DFT results

Within RPBE//rev-vdW-DF2, an Al1 Cu1(201) slab (space group C2/m, monoclinic) (outer planes as cut: AlCu/Al/Cu2/Cu at depths of 0.0/0.1/0.7/0.8 Å, axes: 12.1 × 4.1 × 6.9 Å) (remark: not checked against measurements) is found to have a work function of 4.2 eV. The (6 5 $\bar{1}$) face of niobium metal (space group Im$\bar{3}$m, cubic) (unreconstructed (110) vicinal) was studied in r2SCAN+rVV10 on rescaled PBEsol geometries (remark: not checked against measurements), where its work function equals 4.4 eV. The (5 -1 1) surface of NiAl (space group Pm-3m) (unreconstructed, vicinal to Al-ended (100), lowest-energy edge termination in PBEsol at midway chemical potentials, whose least coordinated atom is Al with 7 neighbours, with 1 fewer Al atom per period than the crystal and its terraces would have) was studied in LDA on rescaled PBEsol geometries (remark: not checked against measurements), where its work function equals 4.3 eV. Within optB88-vdW//rev-vdW-DF2, an Al1 Mo3(100) slab (space group Pm$\bar{3}$n, cubic) (outer planes as cut: AlMo2/Mo/AlMo2/Mo at depths of 0.0/1.2/2.5/3.7 Å) (remark: not checked against measurements) is found to have a work function of 4.8 eV. In the lab, CoSi (P213) shows a work function of 4.87 eV (polycrystal). a cobalt monosilicide(110) slab (space group P2$_1$3, cubic) (outer planes as cut: Co/CoSi/Si/Si at depths of 0.0/0.7/1.2/1.6 Å) was studied in optB88-vdW//rev-vdW-DF2 (remark: not checked against measurements), where its work function equals 4.8 eV. Measurements on Al3Ta (phase not stated) find a work function of 3 eV (1500 K, approximate). a tantalum trialuminide(211) slab (space group I4/mmm, tetragonal) (outer planes as cut: Al/Al/Ta/Al at depths of 0.0/0.4/0.8/1.3 Å, axes: 3.8 × 3.8 × 8.6 Å) was studied in optB88-vdW//rev-vdW-DF2 (remark: not checked against measurements), where its work function equals 4.6 eV. The (111) surface of IrAl (space group Pm-3m) (outer planes as cut: Al/Ir/Al/Ir at depths of 0.0/0.9/1.7/2.6 Å) was studied in r2SCAN+rVV10//rev-vdW-DF2 (remark: not checked against measurements), where its work function equals 4.8 eV. When Ni2Si (Pnma) is measured, the work function is 4.94 eV. Within r2SCAN+rVV10//rev-vdW-DF2, a dinickel silicide(111) slab (space group Pnma, orthorhombic) (outer planes as cut: Ni/Ni/Ni/Ni at depths of 0.0/0.2/0.3/0.4 Å, axes: 5.0 × 3.7 × 7.0 Å) (remark: not checked against measurements) is found to have a work function of 4.8 eV. a rhodium silicide(101) slab (space group Pnma, orthorhombic) (outer planes as cut: Si/Si/Rh2/Rh2 at depths of 0.0/0.5/0.7/2.4 Å, axes: 5.6 × 3.1 × 6.4 Å) was studied in optB88-vdW//rev-vdW-DF2 (remark: not checked against measurements), where its work function equals 5.2 eV. a hafnium monosilicide(201) slab (space group Pnma, orthorhombic) (outer planes as cut: Hf/HfSi/Si/Si at depths of 0.0/0.6/1.2/1.5 Å, axes: 6.9 × 3.8 × 5.2 Å) was studied in optB88-vdW//rev-vdW-DF2 (remark: not checked against measurements), where its work function equals 4.4 eV. Experiment gives MoSi2 (I4/mmm) a work function of 4.73 eV. a molybdenum disilicide(101) slab (space group I4/mmm, tetragonal) (outer planes as cut: Si/Mo/Si/Si at depths of 0.0/1.0/2.0/3.0 Å, axes: 3.2 × 3.2 × 7.9 Å) was studied in r2SCAN+rVV10//rev-vdW-DF2 (remark: not checked against measurements), where its work function equals 5.1 eV. When TiN (Fm-3m) is measured, the work function is 4.7 eV. Within r²SCAN, the (110) surface of TiN (space group Fm-3m) (16.5 Å slab, with a stepped cut in a cell of 4.23 × 5.98 Å) (remark: r2SCAN probably overstates the clean faces' magnetism) is found to have a work function of 2.8 eV. Within LDA on rescaled PBEsol geometries, a nickel disilicide(112) slab (fluorite structure, unreconstructed, terrace ending in a whole Si-Ni-Si layer, vicinal to (111), lowest-energy edge termination in PBEsol at midway chemical potentials, whose least coordinated atom is Si with 5 neighbours, stoichiometric) (remark: not checked against measurements) is found to have a work function of 5.0 eV. In the lab, IrSi (Pnma) shows a work function of 5.08 eV (photoemission in UHV). an iridium monosilicide(101) slab (space group Pnma, orthorhombic) (outer planes as cut: Si/Ir2/Ir2/Si at depths of 0.0/0.2/1.9/2.1 Å, axes: 5.6 × 3.3 × 6.3 Å) was studied in rev-vdW-DF2 (remark: not checked against measurements), where its work function equals 5.1 eV. Within RPBE, Co(0001) with a top layer of composition Co0.75Mo0.25 (remark: the added element's arrangement is assumed) is found to have a work function of 4.8 eV. In experiments on Mo (Im-3m), the work function is 4.29 eV (polycrystal, from I- surface ionization slope, high temperature, negative surface ionization). Within GGA-PBEsol, a molybdenum(311) slab (space group Im$\bar{3}$m, cubic) (unreconstructed (211) vicinal) (remark: not checked against measurements) is found to have a work function of 4.0 eV. Within optB88-vdW//rev-vdW-DF2, the (0001) surface of Ni2Al3 (space group P-3m1) (outer planes as cut: Al/Ni/Al/Ni at depths of 0.0/1.0/1.7/2.4 Å, axes: 4.0 × 4.0 × 4.9 Å) (remark: not checked against measurements) is found to have a work function of 4.4 eV. Within RPBE//rev-vdW-DF2, an Al1 Pd1(100) slab (space group P2$_1$3, cubic) (outer planes as cut: AlPd/AlPd/Pd/Al at depths of 0.0/1.0/2.4/2.5 Å) (remark: not checked against measurements) is found to have a work function of 4.2 eV. When VSi2 (P6222) is measured, the work function is 3.2 eV (298 K). Within r2SCAN+rVV10//rev-vdW-DF2, a vanadium disilicide(10$\bar{1}$3) slab (space group P6$_2$22, hexagonal) (outer planes as cut: Si2/V/Si2/Si at depths of 0.0/0.3/0.6/0.9 Å) (remark: not checked against measurements) is found to have a work function of 4.5 eV. a scandium monosilicide(111) slab (space group Cmcm, orthorhombic) (outer planes as cut: Si/Sc/Sc/Si at depths of 0.0/0.1/0.7/0.9 Å, axes: 4.0 × 9.9 × 3.7 Å) was studied in r2SCAN+rVV10//rev-vdW-DF2 (remark: not checked against measurements), where its work function equals 4.2 eV. Within RPBE, the pseudomorphic Rh_2ML/Ir(111) surface (remark: the added element's arrangement is assumed) is found to have a work function of 5.0 eV. Within GGA-PBEsol, W(110) with a top layer of composition W0.75Pb0.25 (remark: the added element's arrangement is assumed) is found to have a work function of 4.3 eV. Cu(111) under 1.5% of biaxial tension was studied in GGA-PBEsol, where its work function equals 4.9 eV. The (3 2 -1) surface of RuAl (space group Pm-3m) (unreconstructed, vicinal to (110)) was studied in GGA-PBEsol (remark: not checked against measurements), where its work function equals 4.7 eV.